First-principles data

* orthorhombic CsPbBr3, at the r2SCAN+D4 geometry: r2SCAN (remark: of the electrons alone, at long wavelengths) refractive index 2.01, birefringence 0.0450
* A15 Nb3Au: revPBE+D3 ΔE_f -0.1 eV per atom
* spinel HgIn2S4: r²SCAN+D4 ΔE_f -0.7 eV per atom
* RbCuZrS3 in Cmcm: RPBE atomic volume 24 Å^3/atom
* MgNi3C in Pm-3m: AM05 atomic volume 11 Å^3/atom
* AlN in F-43m: r2SCAN unit cell dimension a 4.370 Å; vs experiment: a = 4.38 Å (zincblende, metastable polytype)
* antiferroelectric KCN: r²SCAN0 ΔE_f -0.4 eV per atom; vs experiment: KCN (Fm-3m): formation enthalpy = -113.5 kJ/mol (298 K)
* orthorhombic LaScO3 in Pnma: HSEsol unit cell dimension a 5.745 Å, unit-cell edge length b 8.014 Å, lattice parameter c 5.622 Å; vs experiment: a = 5.794, b = 8.095, c = 5.678 Å (295 K, on the paper's own axes)
* gray As in R-3m: r²SCANh, Reuss's bound, as under hydrostatic pressure (remark: it relaxed far from the starting structure) bulk modulus B_0 7 GPa; vs experiment: bulk modulus = 41.2 GPa (single crystal, single-crystal X-ray diffraction in helium at room temperature)
* RbClO3 in R3m: HSEsol computed smallest direct band-gap energy E_g,dir 6.99 eV
* hexagonal close-packed Ru: HSE06 T_Debye 599 K; vs experiment: Debye temperature = 580 K (A3)
* cotunnite-type PbBr2 in Pnma: HSE06, corrected for spin-orbit coupling ΔE_f -0.9 eV per atom; vs experiment: formation enthalpy = -277.4 kJ/mol, or -0.9584 eV/atom (298 K)